Calculated properties

Q: What does v2-sregTM give for Pd3In (Pm-3m)?
A: The calculated bandgap energy is 0.00 eV.

Experimentally, bulk EuH2 (Pnma) has a band gap of 1.85 eV (optical absorption).
Task: estimate the DFT (PBEsol) result for the (010) surface of EuH2 (Pnma) (7.3 Å film).
Answer: calculated bandgap energy 0.17 eV

Q: What does BEEF-vdW give for the (100) surface of Cs2SrPb2Se4 (C2/m, #12) (8.3 Å thick)?
A: The calculated bandgap energy is 1.46 eV.

Q: What does HSE12s give for the (100) surface of La5IrGa2 (Pbam, #55) (11.9 Å thick)?
A: The calculated bandgap energy is 0.00 eV.

Q: What does DFT (PBEsol) give for YAlO3 (Pnma)?
A: The calculated bandgap energy is 5.64 eV.

Task: estimate the HISS result for the (10-10) surface of Pd2AgZn6 (P-62m, #189) (19.2 Å thick).
Answer: calculated bandgap energy 0.00 eV

Task: estimate the HSE06 hybrid DFT result for the (100) surface of Ag8Sn3 (C2/m, #12) (13.6 Å thick).
Answer: calculated bandgap energy 0.00 eV

Q: What does HSE06 hybrid DFT give for the (001) surface of TiBi4 (C2/c, #15) (4.5 Å thick)?
A: The calculated bandgap energy is 0.00 eV.

Task: estimate the HSE06 hybrid DFT result for the (11-20) surface of Al5PAsSb3 (R3m, #160) (6.3 Å thick).
Answer: calculated bandgap energy 0.67 eV

Q: What does HSE06 hybrid DFT give for ZrPS (P4/nmm, #129)?
A: The calculated bandgap energy is 0.00 eV.

Q: What does HSE06+D3 give for Ga8Te3Se5 (Cm, #8)?
A: The calculated bandgap energy is 1.45 eV.

Q: What does r2SCAN+D3(BJ)-ATM give for Ti4C (R-3m, #166)?
A: The calculated bandgap energy is 0.00 eV.